Simulation summary

When magnesium zinc oxide (Mg3ZnO4) (Pm-3m) is calculated with DFT-PBEsol, the ρ_calc is 4.439 g/cm^3, the mean nearest-neighbour (NN) spacing is 2.115 Å, the length of lattice vector a is 4.230 Å, the average distance d_avg from Mg to the 6 nearest atoms is 2.115 Å and the average distance d_avg from Zn to the 6 nearest atoms is 2.115 Å.

When sodium copper silicide (NaCuSi) (P63/mmc) is calculated with DFT (LDA), the electronic DOS in a window of about ±0.2 eV centered on the Fermi energy is 0.551 states/eV per atom.

We ran vdW-DF2 on antiperovskite Sc3SnC and found that its electronic DOS in a window of about ±0.4 eV centered on the Fermi energy is 0.524 states/eV per atom.

We ran DFT-r2SCAN on 3R-calcium disilicide (R-3m) and found that its average volume per atom is 22 Å3/atom. When CaSi2 (P-3m1) is measured, the volume is 22.25 Å³/atom (diffraction).

When the Pt-Ag compound PtAg2 (P-3m1) is calculated with DFT-PBEsol, the electronic DOS in a window of about ±0.2 eV centered on the Fermi energy is 0.348 states/eV per atom, the average v_F is 9.026 10⁵ m/s, the direction-averaged Drude plasma frequency is 7.032 eV, the ω_p (basal plane) is 7.532 eV, the c-axis Drude plasma frequency is 5.904 eV and the orientation-averaged ρλ product is 9.375 10⁻¹⁶ Ω m².

When the Nb-Zn compound NbZn2 (Fd-3m) (same cell size and shape as ZrZn2) is calculated with DFT-PBEsol, the mean nearest-neighbour (NN) spacing is 2.721 Å and the average of the 16 shortest interatomic distances from the Nb site is 3.051 Å.

When zinc silicon nitride (P3m1) (biaxially strained by +1% in the (10-10) plane) is calculated with DFT-PBE, the average volume per atom is 11 Å3/atom.

We ran WC on NaCl-type potassium hydride and found that its calculated smallest valence-to-conduction band gap at the same k-point is 3.302 eV.

When beryllium (P63/mmc) (uniaxial strain ε = -1.2% along [0001]) is calculated with DFT-PBEsol, the average volume per atom is 8 Å3/atom. Experiment gives unstrained Be (P63/mmc) a volume of 8.11 Å³/atom (diffraction).

When NiAs-type nickel bismuthide is calculated with r²SCAN+rVV10, the average volume per atom is 19 Å3/atom.

We ran DFT-PBE on zirconium tungsten nitride (ZrWN) (P3m1) and found that its electronic DOS in a window of about ±0.2 eV centered on the Fermi energy is 0.314 states/eV per atom and its average v_F is 6.258 10⁵ m/s.

We ran GW (G0W0@PBEsol) on boron nitride (Fmm2) and found that its calculated smallest valence-to-conduction band gap at the same k-point is 6.247 eV. Experiment gives BN (hexagonal (layered), P63/mmc) a smallest direct gap of 6.42 eV (film, 300 K, photocurrent excitation spectroscopy).